Simulation summary

When SrBaNH (space group No. 160) is calculated with HSE06, the ΔH_f is -0.59 eV/atom.
We ran r²SCAN on Hf4RuAl (space group No. 97) and found that its ΔH_f is -0.32 eV/atom.
We ran r2SCAN+D4 on ordered K0.75Rb0.25Br (space group No. 65) (remark: without LO-TO splitting) and found that its highest-frequency Γ mode without LO–TO splitting is 139 1/cm.
When ordered Mg0.25Zn0.75Se0.75Te0.25 (space group No. 156) (biaxial ε_∥ = +0.5%, (11-20) plane) is calculated with DD-r2SCANH, the theoretical lowest direct bandgap is 1.908 eV.
We ran r²SCAN on Na2GeTeO6 (space group R-3) and found that its ΔH_f is -1.56 eV/atom.
When LaYO3 (space group P-3m1) (-1% uniaxial strain along [0001]) is calculated with DD-r2SCANH, the theoretical lowest direct bandgap is 6.231 eV.
When ScCuOTe (space group P4/nmm) is calculated with PET-OMat-S (machine-learned potential), the bulk modulus B_0 is 75 GPa.
We ran LAK on La2PtCu (space group No. 38) (biaxial ε_∥ = -3.6%, (100) plane) and found that its density of electronic states g(E) within roughly 0.2 eV on either side of the Fermi level is 0.832 states/eV per atom and its ⟨v_F⟩ is 4.211 10⁵ m/s.
When L11 PdAg (space group No. 166) is calculated with GGA-PBEsol, the volume is 15.5 Å3/atom.
We ran HSE06+D3(BJ) on silver monoiodide (space group No. 67) (remark: without LO-TO splitting) and found that its highest-frequency Γ mode without LO–TO splitting is 215 1/cm. As measured, AgI (P63mc) has a highest zone-centre phonon of 112 cm⁻¹ (nanostructure, Raman scattering).
When CaMgBiI (space group No. 166) is calculated with GW (G₀W₀@HSE06), the theoretical band-gap energy is 2.34 eV.
When ordered Rb0.5Na0.5Br (space group No. 166) is calculated with GGA-PBEsol, the elastic stiffness constant C13 is 13.28 GPa, the elastic stiffness constant C33 is 28.15 GPa, the elastic stiffness constant C44 is 12.70 GPa, the VRH Poisson's ratio is 0.286, the polycrystalline P-wave velocity is 2.882 km s⁻¹ and the polycrystalline shear wave velocity is 1.578 km s⁻¹.
We ran PET-OMat-S (machine-learned potential) on BaCu2O2 (space group No. 141) (shear strain of +1.5% between the [100] and [001] directions) and found that its strain energy per atom is 0.159 meV atom⁻¹ and its shearing stress is 0.227 GPa.
We ran GGA-PBEsol on TiN (space group R3m) (remark: doubtful) and found that its electrical resistivity at 300 K is 37.3 μΩ cm. Experimentally, TiN (fcc, Fm-3m) has a resistivity of 21.7 μΩ cm (293 K).
When ordered Mo0.75W0.25O3 (space group No. 8) (biaxial ε_∥ = +1.2%, (001) plane) is calculated with r²SCAN, the lowest zone-center optical phonon frequency (negative if imaginary) is -31.05 1/cm, the relative permittivity ε_r (electronic contribution, averaged over directions) is 5.038 and the directionally averaged long-wavelength refractive index is 2.245.
We ran LDA on Pb3Zn3Te4Se2 (space group No. 1) (remark: doubtful: it includes the strain energy of another functional's geometry) and found that its alloy formation enthalpy from the R3m parent compounds PbZnSe2 and PbZnTe2 is 3.970 meV atom⁻¹.
We ran HSE06 on Cu2InGaSe2Te2 (space group C2) (+3% biaxial strain in the (001) plane) and found that its volume is 27.3 Å3/atom.
We ran HSE06 on La2RuZn3 (space group No. 166) and found that its density of electronic states g(E) within roughly 0.2 eV on either side of the Fermi level is 0.632 states/eV per atom.
We ran PBEsol+DMFT on TaMo (space group No. 227) and found that its maximum PM-phase persistent d-shell moment is 0.000 μB, its largest unscreened (instantaneous) d-shell local moment is 1.749 μB and its quasiparticle mass enhancement is 1.040.
When ScFeO3 (space group No. 167) is calculated with r²SCAN, the D_calc is 4.615 g/cm3, the average nearest-neighbor distance ⟨d_NN⟩ is 2.000 Å, the cell parameter a is 5.338 Å, the c is 13.02 Å and the mean distance d_avg of the 12 nearest atoms from the Sc site is 2.686 Å.
When InAlSSe (space group Pm) is calculated with r2SCAN+rVV10, the theoretical band-gap energy is 1.55 eV.
We ran AM05 on SrGaSi (space group No. 187) and found that its volume is 23.3 Å3/atom.
We ran GGA-PBEsol on ordered Cd0.5Zn0.5SiP2 (space group No. 82) and found that its theoretical band-gap energy is 1.36 eV.
We ran GGA-PBEsol on LaCo2Ge2 (space group No. 139) and found that its density of electronic states g(E) within roughly 0.2 eV on either side of the Fermi level is 0.875 states/eV per atom.